{"compound": "TaTi2KO6", "space_group": "P4mm", "method": "PBE", "remark": "not the ground state", "enthalpy of formation [eV per atom]": -2.58}
{"compound": "YbNaS2", "space_group": "R-3m", "system": "+2% [0001] uniaxial strain", "method": "r2SCAN", "average volume per atom [Å³/atom]": 21.9, "lab value": "unstrained YbNaS2 (R-3m): volume = 22.07 Å³/atom (diffraction)"}
{"compound": "HgCd4Mg3Se8", "space_group": "Pm", "system": "+2% isotropic strain within the (010) plane", "method": "LDA", "maximum first-shell Se–neighbour separation r_max [angstrom]": 2.639, "strain along the (010) plane normal [%]": -2.129}
{"compound": "Hg3SSe2", "space_group": "P-3m1", "method": "PBEsol", "remark": "doubtful", "density of states within about 0.2 eV of the Fermi energy [states/eV per atom]": 0.462}